Calculated properties

formula, space group, system, theory, volume [Å³/atom], lab value
GeSi2, No. 74, under 6 GPa pressure, Tersoff (force field), 20, -
Zr2CO, P4/mmm, -, GGA-PBEsol, 12, -
WRu3O8, P2/m, +1.5% biaxial strain in the (001) plane, r²SCAN, 11, -
Ta2O5, I4/mmm, at 3 GPa, PET-OMAD-S (machine-learned potential), 18, Ta2O5 (Pmmm) at ambient pressure: volume = 12.73 Å³/atom (diffraction)
BaCoSO, Cmcm, -2% biaxial strain in the (100) plane, GGA-PBE, 19, -
Ge2NPO, No. 9, biaxially strained by +2.4% in the (001) plane, GGA-PBEsol, 17, -
NaNbS2, P63/mmc, -, PW91, 18, volume = 17.81 Å³/atom (diffraction)
CsPbFBr2, No. 123, uniaxially strained by -2.25% along [110], GGA-PBE, 36, -
MgHgZnS3, No. 156, -, GGA-PBEsol, 18, -
Sn2PbSi, Pmm2, -, PET-OMat-S (machine-learned potential), 34, -
Nb3TaO8, No. 21, biaxially strained by -1% in the (100) plane, GGA-PBEsol, 12, -
Zr2Nb3C2N3, No. 8, uniaxially strained by +4.5% along [100], GGA-PBEsol, 12, -